Calculated properties

At the rigid-ion Morse (force field) level, Ruddlesden-Popper O$_4$SnSr$_2$ [I4/mmm] (ε$_{biax}$ = +0.8% in the (110) plane) shows a mean atomic volume of 15 A^3/atom.
According to GGA-PBEsol, ordered Mg$_{0.5}$Cd$_{0.5}$S$_{0.5}$Se$_{0.5}$ [Pmm2] (-0.5% uniaxial deformation along [010]) has a mean atomic volume of 25 A^3/atom.
According to MACE-MPA-0 (machine-learned potential), In [Im-3m] has a mean atomic volume of 27 A^3/atom. In experiments on In (I4/mmm), the volume is 26.02 Å³/atom (diffraction).
According to GGA-PBEsol, O$_6$PbRu$_2$Sr [I-42m] (ε$_{biax}$ = +2% in the (110) plane) has a mean atomic volume of 12 A^3/atom.
According to GFN1-xTB (tight binding), In3AlN4 [C2/m] (+2% uniaxial strain along [010]) has a mean atomic volume of 13 A^3/atom.
According to AM05, ordered In$_{0.625}$Ga$_{0.375}$Se [C2] has a mean atomic volume of 27 A^3/atom.
At the WC level, smithsonite (ZnCO3) [R-3c] shows a mean atomic volume of 9 A^3/atom. When it is measured, the volume is 9.39 Å³/atom (diffraction).
At the GGA-PBE level, MgF2 [Pbcn] shows a mean atomic volume of 11 A^3/atom. In the lab, MgF2 (P42/mnm) shows a volume of 10.87 Å³/atom (diffraction).
According to GFN1-xTB (tight binding), Si$_5$Sn$_7$ [P3m1] has a mean atomic volume of 28 A^3/atom.
At the DFT-LDA level, Ge$_2$SbScTe$_5$ [P3m1] shows a mean atomic volume of 28 A^3/atom.
According to PET-MAD-S 1.6 (machine-learned potential), ordered In$_{0.125}$Ga$_{0.125}$Al$_{0.75}$N [Pm] (-2.4% uniaxial deformation along [010]) has a mean atomic volume of 11 A^3/atom.
According to MACE-MPA-0 (machine-learned potential), Al$_3$AsB$_3$N$_5$ [Cm] has a mean atomic volume of 11 A^3/atom.
According to SevenNet-l3i5 (machine-learned potential), ScNbO4 [P-4m2] has a mean atomic volume of 11 A^3/atom.
At the GGA-PBE level, ordered Ge$_{0.75}$Si$_{0.25}$ [P3m1] shows a mean atomic volume of 23 A^3/atom.
According to PET-OMat-S (machine-learned potential), FeO$_4$P [Cmcm] (ε$_{biax}$ = +1% in the (001) plane) has a mean atomic volume of 11 A^3/atom. In the lab, unstrained FeO4P (P3121) shows a volume of 13.62 Å³/atom (173 K, diffraction).
At the GGA-PBE level, SiGe [Cm] shows a mean atomic volume of 22 A^3/atom.